DFT results

We ran AM05 on Pt2NiPdGe2Si2 (Pm, #6) (+6.75% shear strain between [100] and [001]) and found that its density of states within about 0.2 eV of the Fermi energy is 0.296 states/eV per atom.
We ran r²SCAN on AgBiO2 (R-3m, #166) (+1.5% biaxial strain in the (0001) plane) and found that its softest optical mode frequency at q = 0 (negative if unstable) is -32.85 cm-1, its average high-frequency dielectric constant is 5.936, its zero-frequency electronic refractive index (directional average) is 2.437 and its birefringence Δn (ne − no) is -0.278.
We ran PET-OMAD-S (machine-learned potential) on KNa2Cl3 (Immm) (+3% uniaxial strain along [100]) and found that its strain energy per atom is 1.934 meV atom⁻¹ and its tension-positive uniaxial stress is 0.825 GPa.
We ran PBEsol on Heusler MnNi2Sb (Fm-3m, #225) and found that its density of states within about 0.2 eV of the Fermi energy is 0.547 states/eV per atom, its average vF is 4.563 10⁵ m/s, its spin polarisation of the electronic states near the Fermi level is -9.21 %, its elastic constant C11 is 160.6 GPa, its elastic constant C12 is 163.2 GPa and its elastic constant C44 is 83.69 GPa.
When YSc3GaN5 (Cm, #8) is calculated with PET-OMat-S (machine-learned potential), the bulk modulus B is 171 GPa.
We ran r²SCAN on ordered CdSe0.5Te0.5 (R-3m, #166) and found that its density of states within about 0.2 eV of the Fermi energy is 0.229 states/eV per atom and its average vF is 4.199 10⁵ m/s.
When Ga2InN3 (Immm, #71) is calculated with PET-MAD-S 1.6 (machine-learned potential), the cell volume per atom is 10.5 Å3/atom.
We ran HSE06 on LuScTa2Se8 (Cm) and found that its calculated min. direct gap is 1.306 eV.
We ran PBEsol on K2NiF4-type K2MnF4 (+1.5% uniaxial strain along [110], other dimensions held) and found that its nearest-neighbor distance averaged over all atoms is 2.231 Å, its shortest Mn–X distance (X in the first shell) is 2.091 Å and its distance from manganese to the furthest atom in its first coordination sphere is 2.104 Å.
We ran HSE06@PBE on ordered K2Se0.25S0.75 (Pm-3m, #221) and found that its calculated electronic band gap is 3.11 eV.
When ordered Sn0.5Si0.5O2 (P63mc, #186) is calculated with PBE (remark: doubtful: it includes the strain energy of another functional's geometry), the formation energy is -1.93 eV/atom.
We ran MACE-MPA-0+D3(BJ) (machine-learned potential) on ordered BaZr0.5Hf0.5O3 (P4/mmm, #123) and found that its cell volume per atom is 14.9 Å3/atom.
When ordered MgSn0.5Ge0.5N2 (Pc, #7) is calculated with PBE, the conduction-band effective mass is 0.21 m0.
We ran PBE on seifertite (SiO2) (at 8 GPa) and found that its calculated min. direct gap is 5.519 eV. Experimentally, SiO2 (P42/mnm) at ambient pressure has an optical gap of 8.75 eV (single crystal, 290 K, optical absorption threshold).
When CoPd3Ni2 (C2/m, #12) (-1.5% uniaxial strain along [001]) is calculated with LDA, the distance from palladium to the furthest atom in its first coordination sphere is 2.646 Å and the mean transverse normal strain is 0.493 %.
When La2MnAuAl6 (P4mm, #99) is calculated with PBE, the unit-cell parameter a is 4.335 Å and the unit cell dimension c is 11.14 Å.
When W2TeO9 (Imma, #74) (Imma order with 44% unlike pairs) is calculated with HSEsol, the calculated electronic band gap is 2.79 eV.
We ran RPBE on AgAu2Pt (F-43m, #216) and found that its formation energy is 0.05 eV/atom.
We ran vdW-DF-cx on ordered SnS0.25Se0.75 (Pm, #6) and found that its formation energy is -0.57 eV/atom.
We ran LDA on ordered GeS1.5Te0.25Se0.25 (Pm, #6) and found that its calculated electronic band gap is 0.00 eV.
We ran PET-MAD-S 1.6 (machine-learned potential) on Cs2AgBiSb2 (P-4m2, #115) (remark: without LO-TO splitting) and found that its top zone-centre optical mode is 118 cm-1.
When tetragonal TaRu is calculated with WC, the cell volume per atom is 15.6 Å3/atom. Experiment gives it a volume of 15.96 Å³/atom (diffraction).
When B1 LiH is calculated with PET-OMAD-S (machine-learned potential), the bulk modulus B is 37 GPa. In the lab, it shows a bulk modulus of 33.6 GPa (polycrystal, 298 K, isothermal, 7Li isotope, Murnaghan fit, static compression).
When HfSiTe (P4/nmm, #129) (+3% uniaxial strain along [110]) is calculated with LDA (remark: doubtful), the density of states within about 0.2 eV of the Fermi energy is 0.133 states/eV per atom.